Formula & Symmetry & System & Functional & Calculated band gap [eV] & experimental value \\
\hline
Sr2PtBi & Fm-3m & - & r²SCAN+rVV10 & 0.00 & - \\
Cs2InGaSe4 & C2 & - & DFT-HSE06 & 3.20 & - \\
triclinic Bi8In3IrTa4O27S & P1, No. 1 & - & DFT-HSE06 & 2.42 & - \\
monoclinic Se4S & C2, No. 5 & - & G0W0 with spin-orbit coupling & 2.28 & - \\
trigonal SiB144O23 & P3m1, No. 156 & ISPIN = 1 & DFT-r2SCAN & 2.08 & - \\
Cu2Cd2Zn5GeS10 & Pmm2 & - & an optimally tuned hybrid with spin-orbit coupling & 1.26 & - \\
InTe & C2/m & - & DFT-HSE06 & 1.38 & InTe (tetragonal TlSe-type, I4/mcm): band gap = 0.4 eV (77 K, scanning tunnelling spectroscopy) \\
tetragonal Cu16In8Al7SbS32 & P-4, No. 81 & - & r²SCANh & 1.57 & - \\
tetragonal AgBe2InTe4 & I-4, No. 82 & - & DFT-HSE06 & 1.64 & - \\
monoclinic BaSrSn2S4 & Pc, No. 7 & - & r²SCANh & 2.24 & - \\
hexagonal calcium polonide & P6_3/mmc, No. 194 & - & DFT-HSE06 & 2.17 & - \\
orthorhombic NaLi2Ba3Lu2YO9 & C222_1, No. 20 & - & DFT-HSE06 & 4.38 & - \\
CuBS2 & I-42d & - & HSE06+D3 & 2.65 & optical gap = 3.61 eV (at an unstated temperature, by diffuse reflectance, on a powder) \\
tetragonal Ti3TaC4 & I4/mmm, No. 139 & - & DFT-r2SCAN & 0.00 & - \\
orthorhombic Be2Si3CN4 & F222, No. 22 & - & DFT-HSE06 & 3.83 & - \\
rhombohedral Cd2RuCl6 & R-3, No. 148 & - & G0W0 with spin-orbit coupling & 3.14 & - \\